Simulation summary

- orthorhombic Ir1 Ni2 Si6 in Immm: GGA-PBE average volume per atom 14 Å³ per atom
- hexagonal Al1 Co3 Si1 Y1 in P6<sub>3</sub>/mmc: MACE-MPA-0 (machine-learned potential) formation enthalpy -0.5 eV/atom
- HfZr3Se8 in P-43m, at 2 GPa: HSE06@PBE calculated direct gap E<sub>g</sub>,dir 1.502 eV
- monoclinic Pt1 S6 Se2 Sn3 in Cm, at a pressure of 3 GPa: r²SCAN+D3(BJ) average volume per atom 21 Å³ per atom
- rhombohedral Hf1 N5 Zr4 in R-3m: r²SCAN DOS near E<sub>F</sub> (about ±0.2 eV) 0.343 states/eV per atom
- orthorhombic Ca1 O6 Pb1 Zr2 in Pmm2: GGA-PBEsol calculated direct gap E<sub>g</sub>,dir 3.212 eV
- tetragonal C3 Pb1 in P-4m2, lattice fixed to that of SnC<sub>3</sub>: GGA-PBE DOS near E<sub>F</sub> (about ±0.2 eV) 0.037 states/eV per atom, arithmetic mean of the Voigt and Reuss shear moduli 104.6 GPa, E<sub>VRH</sub> 273.1 GPa, elastic modulus C<sub>11</sub> 384.5 GPa, elastic modulus C<sub>12</sub> 112.6 GPa, elastic modulus C<sub>13</sub> 167.8 GPa
- HfNb3N4 in Pmm2, +1.5% biaxial strain in the (010) plane: GGA-PBEsol DOS near E<sub>F</sub> (about ±0.2 eV) 0.348 states/eV per atom, E(ε) − E(0) 9.732 meV per atom, ⟨σ<sub>∥</sub>⟩ (tension positive) 9.875 GPa
- murashkoite (FeP), under biaxial strain of +1% in the (001) plane: PET-OMat-S (machine-learned potential) (remark: not the ground state) average volume per atom 11 Å³ per atom; vs observed: unstrained FeP (Pnma): volume 11.80 Å³/atom (diffraction)
- Sc2AlP3 in P-6m2: GGA-PBE DOS near E<sub>F</sub> (about ±0.2 eV) 0.183 states/eV per atom
- monoclinic In3 N7 Sc4 in C2/m: GGA-PBE hole conductivity effective mass (directional harmonic mean) 0.490 m0, arithmetic mean of the Voigt and Reuss shear moduli 112.3 GPa, E<sub>VRH</sub> 279.0 GPa, ν<sub>H</sub> 0.242, longitudinal sound speed in the polycrystalline material 7.371 km/s
- monoclinic Cr3 O12 W1 in Pm: r²SCAN+rVV10 (remark: doubtful: it includes the strain energy of another functional's geometry) formation enthalpy -1.7 eV/atom